strontium bismuth tantalum oxide (Sr₂BiTaO₆) (#38) by WC => atomic volume 16.8 Å³/atom
cadmium zinc oxide (CdZn₄O₅) (#8), +1.6% equibiaxial strain in (001), other strain components zero by DFT-PBEsol (remark: doubtful: the gap is so narrow that the bands may be inverted) => harmonic average of the effective mass of holes over crystal directions 0.168 m₀
thorium titanium boride (ThTiB₄) (#65), fixed ThVB₄ cell by DFT-PBEsol => computed bandgap 0.00 eV
WSSe, sheet, -1.5% biaxial strain in its plane by MACE-MPA-0 (machine-learned potential) (remark: without LO-TO splitting) => maximum zone-center phonon frequency (no LO-TO splitting) 405 cm^-1
molybdenum tungsten sulfide (Mo₃WS₈) (#44) by MACE-MPA-0+D3(BJ) (machine-learned potential) => shear modulus (VRH average) 42.74 GPa, VRH Young's modulus 107.5 GPa, ν_VRH 0.257
nickel copper antimonide (Ni₅CuSb₂) (#38) by revPBE => formation enthalpy 0.00 eV per atom
magnesium cadmium indium oxide (MgCdIn₄O₈) (#216), under uniaxial strain of -1% in the [110] direction by DFT-PBEsol => atomic volume 13.4 Å³/atom
Li2TiF6 (P42/mnm) by DFT-PBE => computed bandgap 4.52 eV
La6ZnInC2 (P4/mmm) by SevenNet-0 (machine-learned potential) (remark: without LO-TO splitting) => maximum zone-center phonon frequency (no LO-TO splitting) 362 cm^-1
PbCdSe2 (P3m1) by DFT-PBE => lowest Γ-point phonon frequency excluding acoustic modes (imaginary reported as negative) 21.23 cm^-1
nickel (Ni) (#225) by DFT-PBE => net magnetic moment μ 0.65 Bohr magnetons per atom; vs measured: saturation moment per atom = 0.62 μB (0 K)
lead hafnium titanium oxide (Pb₂HfTiO₆) (#99) by DFT-PBEsol => computed bandgap 1.60 eV
Au-Al-Sn compound Au₂AlSn (#187) by DFT-PBEsol => atomic volume 20.4 Å³/atom
sodium tantalum niobium oxide (Na₂TaNbO₆) (#25) by DFT-PBEsol => formation enthalpy -2.65 eV per atom
lead scandium titanium oxide (PbSc₂TiO₆) (#155), external pressure of 6 GPa by DFT-r2SCAN => conduction-band effective mass 1.85 m₀
ruthenium palladium silicide (RuPdSi₂) (#4) by SevenNet-l3i5 (machine-learned potential) => formation enthalpy -0.55 eV per atom
zirconium mononitride (ZrN) (#225), fixed TiN cell by WC => electronic DOS in a window of about ±0.2 eV centered on the Fermi energy 0.253 states/eV per atom, average Fermi velocity 12.35 10⁵ m/s
Sc-Pt-Cd-Zn compound Sc₂PtCdZn₂ (#38), [100], [010] shear strain component = +3.6% by DFT-PBEsol => average nearest-neighbor distance ⟨dNN⟩ 2.673 Å, minimum first-shell coordination distance d_min of Zn 2.557 Å, maximum first-shell bond length around zinc 3.197 Å
hafnium cobalt nickel silicide (Hf₃Co₄Ni₂Si₆) (#22), +1% equibiaxial strain in (001), other strain components zero by DFT-PBEsol => computed bandgap 0.00 eV
α-Mg3Bi2 (P-3m1) by PET-OMat-S+D3(BJ) (machine-learned potential) => compression modulus 45 GPa; vs measured: bulk modulus = 37 GPa (trigonal CaAl2Si2-type, 300 K, equation of state fit to powder XRD)
calcium lead zirconium oxide (CaPbZr₂O₆) (#38) by HSEsol => computed minimum vertical band gap 4.488 eV
BeTeO₄ (#82) by LAK => compression modulus 25 GPa
NaW7 (P-4m2), +3% biaxial strain in the (110) plane by PET-OMAD-S (machine-learned potential) => atomic volume 16.5 Å³/atom
InGaN2 (P3m1), -1% uniaxial strain along [11-20] by PBE0@PBE => computed minimum vertical band gap 1.934 eV; vs measured: In0.5Ga0.5N (alloy, wurtzite, P63mc): band gap = 1.75 eV (film, 295 K, optical absorption)